compound & space group & system & functional & remark & work function Φ [eV] & expt. \\
\hline
Ca5Mg4Y & P4/mmm & (110) surface, 8.2 Å film & LDA & - & 2.17 & - \\
PtCoGe & - & (010) film, about 9 Å thick (on the ordered crystal's own axes) & MS-PBEl & - & 4.90 & - \\
intermetallic La2NiSn4 (110) surface & Amm2, orthorhombic & 8.0 Å thin film & r²SCAN+rVV10 & - & 3.62 & - \\
WFePt2 & P4/mmm & (110) surface, 7.7 Å film & r²SCAN+rVV10 & - & 4.99 & - \\
ScZrTiAl & P4/nmm & (100) surface, 10.4 Å film & WC & - & 3.60 & - \\
Mg2Ga2Al3 & C2/m & (001) surface, 13.3 Å film & PBEsol & - & 4.18 & - \\
intermetallic IrCoCuAl & - & (110)-cut slab, thickness of about 8 Å, with substitution of the outermost Al by Ru & SCAN+rVV10 & doubtful & 5.19 & - \\
intermetallic IrRhCoCu (11-20) surface & P3m1, trigonal & 7.9 Å thin film & optB88-vdW & - & 4.38 & - \\
delafossite CoPdO2 (11-20) surface & - & 8.4 Å thin film & BEEF-vdW & - & 4.80 & CoPdO2 (R-3m): work function 7.8 eV (single crystal, (0001) face, scanning tunnelling microscopy) \\
LaCuGa & P-62m & (10-10) surface, 18.2 Å film & HSE06 & - & 2.75 & - \\
Cr2SbTe6 (11-20) surface & P-31m, trigonal & 7.0 Å thin film & HSE06 & not the ground state; doubtful & 5.34 & - \\
Hf6AuAs2 & P-62m & (10-10) surface, 12.8 Å film & PBEsol & - & 4.00 & - \\
intermetallic PdNiSn & - & (010)-cut slab, roughly 9 angstroms thick, using the ordered phase's crystallographic axes, outermost palladium atoms replaced by gold & r2SCAN & - & 4.64 & - \\
intermetallic SrAg2Al2 (100) surface & I4/mmm, tetragonal & 6.5 Å thin film & HSE06 & - & 3.29 & - \\
intermetallic Mo5Ag (100) surface & P2/m, monoclinic & 10.7 Å thin film & r²SCAN+SOC & - & 3.85 & - \\
Ta5W & Cmmm & (010) surface, 20.8 Å film & HSE06 & - & 4.98 & - \\